Calculated properties

compound; space group; system; functional; remark; result; lab value
rhombohedral Ni3Pb2S2; R-3m, rhombohedral; biaxial ε_∥ = -2%, (0001) plane; PET-OMat-S (machine-learned potential); -; "strain energy per atom 4.954 meV atom⁻¹; direction-averaged in-plane stress σ_ip (positive for tension) -2.253 GPa"; -
ZrNBr; -; two-dimensional (2D) nanosheet, in-plane ε_xx = ε_yy = +2%; HSE06@PBE; -; calculated E_g 2.93 eV; -
tetragonal Ba2ScGaO4F2; I4/mmm, tetragonal; -; GGA-PBEsol; doubtful; directionally averaged hole effective mass (harmonic mean) 1.048 m₀; -
rhombohedral Sc2InAlN4; R-3m, rhombohedral; -; GGA-PBE; -; directionally averaged hole effective mass (harmonic mean) 0.651 m₀; -
monoclinic LiPS3; C2/m, monoclinic; [010] axis strained uniaxially by +2%; GGA-PBE; -; "cell length a 11.29 angstrom; lattice constant b 7.312 angstrom; c-axis length 6.651 angstrom; mass density 2.010 g/cm3; average distance from each atom to its closest neighbor 2.151 angstrom; shortest P–neighbor distance in the first coordination shell 1.996 angstrom"; LiPS3 (C2/m): a = 11.116, b = 7.007, c = 6.525 Å (powder diffraction, on the paper's own axes)
WZ AlAs; -; -; GFN1-xTB (tight binding); -; "Voigt–Reuss–Hill shear modulus 27.41 GPa; Young's modulus E in the Hill approximation 72.36 GPa; elastic constant C11 105.9 GPa; elastic constant C12 54.00 GPa; elastic constant C13 37.31 GPa; elastic constant C33 134.0 GPa"; AlAs (F-43m): shear modulus = 44 GPa, Young's modulus = 116 GPa
Ti3HfCN3; R3m; +4.5% biaxial strain in the (0001) plane, other dimensions held; r2SCAN meta-GGA; -; "average distance from each atom to its closest neighbor 2.208 angstrom; shortest N–neighbor distance in the first coordination shell 2.170 angstrom; maximum distance from N to its first-shell neighbors 2.309 angstrom"; -
tetragonal TlNaI2; P4/mmm, tetragonal; -; HSE06@PBE; -; calculated E_g 2.48 eV; -
orthorhombic ZrPtGe2; Pmn2_1, orthorhombic; strained +1.5% in shear between [010] and [100]; PET-OMAD-S (machine-learned potential); -; "strain energy per atom 0.842 meV atom⁻¹; stress in shear 1.024 GPa"; -
tetragonal NbWCr2N2; P4mm, tetragonal; -; PET-OMat-S (machine-learned potential); -; frequency of the lowest Γ-point optical mode (negative values denote imaginary frequencies) 113.7 cm^-1; -
rhombohedral CdMnSeTe; R3m, rhombohedral; -; GGA-PBEsol; not the ground state; "cell length a 4.361 angstrom; c-axis length 21.13 angstrom; mass density 5.353 g/cm3; average distance from each atom to its closest neighbor 2.622 angstrom"; -
tetragonal Sc2O2Te; I4/mmm, tetragonal; [001] axis strained uniaxially by +1%; GGA-PBE; -; average volume per atom 16.6 A^3/atom; -
SiGe7; Amm2; +1% uniaxial strain along [010]; GGA-PBE; without LO-TO splitting; ω_max(Γ) 358 cm^-1; -
BiCl3; -; two-dimensional (2D) nanosheet, fixed YCl3 cell; WC; -; calculated lowest direct band-gap energy E_dir 3.484 eV; -
tetragonal CrNi3Tl2Se4; P-4m2, tetragonal; [001] axis strained uniaxially by -0.5%; GGA-PBE; -; average volume per atom 21.6 A^3/atom; -
trigonal Si3C; P3m1, trigonal; biaxial ε_∥ = +2.4%, (0001) plane; r2SCAN meta-GGA; -; calculated E_g 0.00 eV; -
monoclinic In2GaYN4; Pm, monoclinic; [001] axis strained uniaxially by +1%; r2SCAN meta-GGA; -; "maximum distance from In to its first-shell neighbors 2.182 angstrom; strain averaged over the two transverse directions -0.385 %"; -
AlIn3N2As2; Pm; -; GGA-PBE; -; mean density of states in a window of roughly ±0.2 eV centred on E_F 0.099 states/eV per atom; -
trigonal ZnHgTe2; P3m1, trigonal; -; Stillinger-Weber (force field); -; average volume per atom 30.9 A^3/atom; -
monoclinic Pt5Ni3Ge2Si6; Pm, monoclinic; +2.25% axial strain along [100] at fixed cross-section; GGA-PBE; -; calculated E_g 0.00 eV; -
monoclinic Ni3Sn2Bi2; C2/m, monoclinic; biaxial ε_∥ = -2%, (010) plane; GGA-PBEsol; doubtful: the k-mesh, or the interpolation on it, may be too coarse; mean density of states in a window of roughly ±0.2 eV centred on E_F 0.434 states/eV per atom; -
orthorhombic WTiO4; Cmmm, orthorhombic; [010] axis strained uniaxially by +1%; PET-MAD-S 1.6 (machine-learned potential); -; "strain energy per atom 1.437 meV atom⁻¹; stress along the uniaxial loading direction (positive for tension) 4.240 GPa"; -
tetragonal Cr3SnO; P-4m2, tetragonal; -; GGA-PBE; doubtful; formation energy from the elements -0.30 eV/atom; -
hexagonal WMoTe4; P-6m2, hexagonal; +3% biaxial strain in (0001), no Poisson relaxation; optB88-vdW; -; calculated E_g 0.42 eV; -